Calculated properties

- zinc-blende CSi, -3% isotropic strain within the (110) plane: GGA-PBEsol (remark: without LO-TO splitting) highest Γ-point phonon frequency 851 1/cm [measured: unstrained CSi (3C (zinc blende), F-43m): highest zone-centre phonon 797.5 cm⁻¹ (292 K, FTIR reflectance)]
- FePtPd [P3m1]: EAM (force field) (remark: not the ground state; without LO-TO splitting) highest Γ-point phonon frequency 239 1/cm
- Ta2Nb4Se15 [Cm]: SevenNet-l3i5 (machine-learned potential) (remark: without LO-TO splitting) highest Γ-point phonon frequency 306 1/cm
- ZrTi3Si3Ge [Pm]: PET-OMat-S (machine-learned potential) (remark: without LO-TO splitting) highest Γ-point phonon frequency 422 1/cm
- InSe, sheet: MACE-MPA-0 (machine-learned potential) (remark: without LO-TO splitting) highest Γ-point phonon frequency 213 1/cm
- FH₃HgMg [Amm2, orthorhombic]: PET-MAD-S 1.6 (machine-learned potential) (remark: without LO-TO splitting) highest Γ-point phonon frequency 1441 1/cm
- Cu₂O [Pn3̄m, cubic], (001) biaxial strain, ε_∥ = +2.4%, ε_⊥ = 0: rigid-ion Morse (force field) (remark: without LO-TO splitting) highest Γ-point phonon frequency 614 1/cm [measured: unstrained Cu2O (Pn-3m): highest zone-centre phonon 79 meV (Γ4- (Γ15-) mode)]
- O₈Si₃Sn [Immm, orthorhombic]: MACE-MPA-0+D3(BJ) (machine-learned potential) (remark: without LO-TO splitting) highest Γ-point phonon frequency 933 1/cm
- B20 GeRu [P2₁3, cubic], -0.75% isotropic strain within the (001) plane: GGA-PBEsol (remark: without LO-TO splitting) highest Γ-point phonon frequency 305 1/cm
- GaSSbTe₂ [R3m, rhombohedral]: PBE+D3(BJ) (remark: without LO-TO splitting) highest Γ-point phonon frequency 229 1/cm
- CuPt-ordered GaInP₂, +0.75% isotropic strain within the (0001) plane: GFN1-xTB (tight binding) (remark: without LO-TO splitting) highest Γ-point phonon frequency 340 1/cm [measured: unstrained GaInP2 (alloy, F-43m): highest zone-centre phonon 372 cm⁻¹ (infrared transmission)]
- Al₃AsP₂ [P3m1, trigonal], uniaxial strain ∥ [0001]: -2.4%: GGA-PBE (remark: without LO-TO splitting) highest Γ-point phonon frequency 439 1/cm
- AlAsIn₂Sb₂ [P3m1, trigonal], +3% isotropic strain within the (0001) plane: r²SCAN (remark: without LO-TO splitting) highest Γ-point phonon frequency 312 1/cm
- CsCu2Br3 [Cmcm], at 2 GPa: GGA-PBEsol (remark: without LO-TO splitting) highest Γ-point phonon frequency 210 1/cm
- AsBrW, two-dimensional crystal, biaxial strain ε_∥ = +2%: PET-OMAD-S (machine-learned potential) (remark: without LO-TO splitting) highest Γ-point phonon frequency 249 1/cm
- Li2Nb3S6Te [Amm2]: PET-OMAD-S (machine-learned potential) (remark: without LO-TO splitting) highest Γ-point phonon frequency 423 1/cm